r2SCAN+U gives tetragonal Cu₂MoO₄ (No. 88) a ρ_calc of 3.58 g/cm3 and an energy above the convex hull of competing phases of 158 meV atom⁻¹.
r²SCAN gives tetragonal PdAu₃ (No. 139) a bulk modulus B0 of 161 GPa.
r²SCAN gives monoclinic Mg₂Cr₈Ir₄Pd₉Ag (No. 6) a net magnetization of 0.0 μB per atom.
r2SCAN+rVV10 gives rhombohedral K₄YBi₃S₈ (No. 166) a volume of 26 Å3/atom.
r2SCAN+rVV10 predicts that cubic RaBiO₃(210) (No. 221) has an E_surf of 0.9 J/m2.
r²SCAN gives trigonal Zr₂₀Cd₇Ga₅N₁₂(0001) (No. 156) an E_surf of 0.8 J/m2.
Experiment gives SrSb2O6 (P-31m) a band gap of 5.0 eV (powder, optical). HSE predicts that PbSb2O6-type strontium metaantimonate has a calculated bandgap of 4.9 eV.
r²SCAN predicts that orthorhombic GdNi₄Al(100) (No. 65) has a work function φ of 3.9 eV.